First-principles data

Q: What does r²SCAN give for Ca2MnIr3 (R-3m, #166)?
A: The formation energy is -0.50 eV per atom.

Task: estimate the r²SCAN result for CsLiZnO2 (I-4m2, #119).
Answer: bulk modulus 57 GPa

Q: What does r²SCAN give for the (132) Sr2AuIn5 surface (Cmcm, #63)?
A: The work function is 3.63 eV.

Task: estimate the r2SCAN+rVV10 result for the (11-1) monoclinic SF6 surface.
Answer: surface energy 0.10 J/m²

Task: estimate the r2SCAN+U result for NiWO4 (P2/c, #13).
Answer: density 7.91 g/cm³ and energy above competing phases -62 meV/atom

Task: estimate the a Pourbaix diagram (r2SCAN, with tabulated energies of ions and oxides) result for LaPdCuSi2 (I-4m2, #119) (pH: 7).
Answer: driving force to decompose in water at pH 7 and 1.23 V 5.28 eV per atom, share of its atoms other than O and H that dissolve or leave as gas at pH 7 and 1.23 V 60 % and volume of the solids with oxygen that it turns into at pH 7 and 1.23 V, over its own 0.5

Task: estimate the r²SCAN result for YFe8In4 (I4/mmm, #139).
Answer: bulk modulus 112 GPa

Task: estimate the derived from G₀W₀@HSE06 result for sapphire (Al2O3).
Answer: widening of HSE06's gap by G0W0 1.90 eV